DFT (r2SCAN) run on CdSeO4 (cadmium selenate) (space group F-43m, #216) finished: mass per unit volume = 2.60 g/cm^3, energy above the lowest-energy combination of other phases = 194 meV/atom, cohesive energy of the solid = 3.29 eV per atom
DFT (r2SCAN) run on YCdTl (space group P63mc, #186) finished: mass per unit volume = 8.81 g/cm^3, energy above the lowest-energy combination of other phases = -35 meV/atom, DOS at E_F = 0.15 per eV per atom
rev-vdW-DF2 run on KCl5 (space group Cm) finished: mass per unit volume = 2.01 g/cm^3, energy above the lowest-energy combination of other phases = 32 meV/atom
DFT (r2SCAN) run on 3C-carborundum finished: mass per unit volume = 3.22 g/cm^3, energy above the lowest-energy combination of other phases = -299 meV/atom, cohesive energy of the solid = 6.44 eV per atom; vs expt.: density 3.2 g/cm³ (3C, 300 K), cohesive energy 6.48 eV per atom (with the zero-point energy taken out)